First-principles data

Compound	Space group	System	Theory	Remark	Result	measured
Ga2Ni4YLa	#187	+3.6% biaxial strain in the (0001) plane	r2SCAN	-	volume 17.9 Å3/atom	-
SnTi5	#65	-	r2SCAN	doubtful: the average over energy may be far from the value at the Fermi level itself, and can even change the other way	DOS within ~0.2 eV of E_F 1.064 states/eV per atom	-
TiCo4Ge3	I4/mmm	-	PET-OMat-S (machine-learned potential)	-	single-crystal elastic constant C44 49.19 GPa; Poisson's ratio (Hill) 0.386; polycrystalline longitudinal elastic wave velocity v_l 5.008 km/s; aggregate shear-wave velocity V_S 2.156 km/s; elastic-constant Debye temperature T_D 312.9 K	-
NiW3Ti2	#5	at 6 GPa	MACE-MPA-0 (machine-learned potential)	doubtful	volume 15.1 Å3/atom	-
CaCo3CuB	P6/mmm	-0.75% biaxial strain in the (0001) plane	r2SCAN	-	calculated band gap 0.00 eV	-
CuAu-type PtNi	-	+1.2% biaxial strain in the (100) plane	LDA	-	total magnetic moment per atom 0.00 μ_B/atom	unstrained PtNi (disordered, Fm-3m): saturation moment per atom 0.25 μB (disordered, vibrating sample magnetometer)
NiSrGe2	#63	+2.4% biaxial strain in the (010) plane	r2SCAN	-	volume 20.3 Å3/atom	-
hafnia	#60	-1.5% uniaxial strain along [001]	PBEsol	-	volume 12.0 Å3/atom	unstrained HfO2 (P21/c): volume 11.53 Å³/atom (diffraction)